Crystal	Symmetry	System	experiment	Theory	Remark	Result
ZrFe4Si2 (100)	P42/mnm	10.3 Å thick layer	-	DFT (PBEsol)	-	mean NN distance 2.345 Å; z_max − z_min of the slab's atomic positions 9.768 Å; shortest interatomic distance d_min 2.274 Å
TiAl2Cu2	R-3m	-	-	DFT (r2SCAN)	doubtful: it includes the strain energy of another functional's geometry	ΔHf -0.20 eV atom⁻¹
Cr3Si-type Ti3Pt	-	vanadium at the Pt position, 1/8 substitution	-	DFT (PBEsol)	-	substitution energy 3.25 eV
Zr6AlAs2	P-62m	-	-	MS-B86bl	-	electronic DOS in a window of about ±0.4 eV centered on the Fermi energy 0.520 states/eV per atom
tetragonal YNbO4	I41/a	-	YNbO4 (monoclinic fergusonite, C2/c): band gap = 4.55 eV (powder, UV-vis diffuse reflectance)	HSE12s	-	calculated min. direct gap 5.919 eV
PtSnSe	Pca21	-	-	DFT (r2SCAN)	-	me* 0.17 m_e
uranium nitride chloride (UNCl)	P4/nmm	-	-	DFT (PBEsol)	-	maximum local spin moment 1.548 μB
Ta2AlC MAX phase (10-10)	-	5.3 Å thick layer	-	DFT (r2SCAN)	doubtful	work function Φ 4.34 eV